First-principles data

B3N2As (space group P3m1), neutral B-on-As antisite (site 1 of 2), 48-atom cell / GFN1-xTB (tight binding) / density of states within about 0.4 eV of the Fermi level 0.045 states/eV per atom
Mo4C3 (space group R3m, no. 160), (11-20) face, 7.5 Å thick / PBEsol / density of states within about 0.2 eV of the Fermi level 0.577 states/eV per atom
SrMg6In2 (space group P4/mmm, no. 123) / r2SCAN / density 3.325 g/cm³ / mean distance to the nearest neighbour 3.027 Å / lattice constant a 4.674 Å / lattice constant c 10.59 Å / mean distance from In to its 5 nearest neighbours 2.891 Å
ordered CaSe0.8Te0.2 (space group I4/m, no. 87) / HSE06 / formation energy -2.12 eV per atom
Au14CuGe (space group Amm2, no. 38), neutral missing gold atom (site 3 of 7), simulation box of 32 atoms / r2SCAN+D3(BJ) / density of states within about 0.4 eV of the Fermi level 0.292 states/eV per atom
Y2FeZnC (space group P4/mmm), Cu substituting for Fe, 1 in 6 / GAM (remark: doubtful: it includes the strain energy of another functional's geometry) / substitution energy 0.35 eV
Sn2Mo2S5Se3 (space group Cm), P substituting for S (next to 3 Sn), 1 in 15 / LDA / calculated gap between filled and empty levels 0.000 eV
Cr2Pt6B (space group Fm-3m, no. 225) / r2SCAN / largest spin moment on one atom 3.633 μB / Poisson's ratio (Hill average) 0.388 / longitudinal speed of sound in a polycrystal 4.240 km/s / transverse speed of sound in a polycrystal 1.814 km/s / elastic Debye temperature 250.4 K
TiRuSi (space group Pnma, no. 62) / HSE06 / calculated band gap 0.00 eV
LaY3Ag2 (space group P4/mmm, no. 123), (110) face, 10.1 Å thick / r2SCAN / work function 3.12 eV
HfZrIr2Ni2 (space group Pm, no. 6) / PET-OMat-S (machine-learned potential) / energy of mixing from HfIrNi and ZrIrNi in the Cmcm structure 0.424 meV/atom
Ti8CO4 (space group P-4m2) / HISS / density of states within about 0.4 eV of the Fermi level 0.432 states/eV per atom
PdAgF4 (space group C2/c, no. 15), oxygen-for-fluorine substitution (2-fold site), sublattice concentration 1/16 / LDA (remark: doubtful: it includes the strain energy of another functional's geometry) / substitution energy 1.15 eV
Cs2Cd2OSe2 (space group C2/m, no. 12) / PBEsol / bulk modulus 25 GPa
Ba3Au4 (space group R-3, no. 148) / r2SCAN / lattice constant a 15.01 Å / lattice constant c 6.606 Å
BaAgAsTe3 (space group P21/m, no. 11), (110) face, 11.6 Å thick / HSE06 / electron affinity 3.02 eV
TiTa2Mo (space group Immm, no. 71) / PBEsol / bulk modulus 192 GPa
La2YO3 (space group P-3m1, no. 164), (10-10) face, 12.1 Å thick / BEEF-vdW / density of states within about 0.2 eV of the Fermi level 0.479 states/eV per atom
CdSiSb2 (space group I-42d, no. 122) / HSE06 / calculated band gap 0.94 eV
Ba3Ir4Ge4 (space group I-42m, no. 121), ruthenium-for-iridium substitution, sublattice concentration 1/12 / HSE06 / density of states within about 0.4 eV of the Fermi level 0.469 states/eV per atom
RbPt2Se3 (space group R-3m, no. 166), sulfur-for-selenium substitution, sublattice concentration 1/12 / r2SCAN / lattice constant a 7.389 Å / lattice constant c 20.42 Å / mean distance from the doped site to its 3 nearest neighbours 2.374 Å / change in volume per atom -0.900 %
Sc3RhGa2 (space group P4/mmm, no. 123) / vdW-DF3-opt1 / density of states within about 0.2 eV of the Fermi level 0.526 states/eV per atom
ZrMo2B4 (space group Immm), (010) surface, 8.2 Å film / r2SCAN / work function 4.51 eV
kotulskite (PdTe) (space group P63/mmc), (11-20) surface, 6.2 Å film / r2SCAN / calculated band gap 0.00 eV [measured: bulk PdTe (P63/mmc): band gap 0 eV (a metal, no gap)]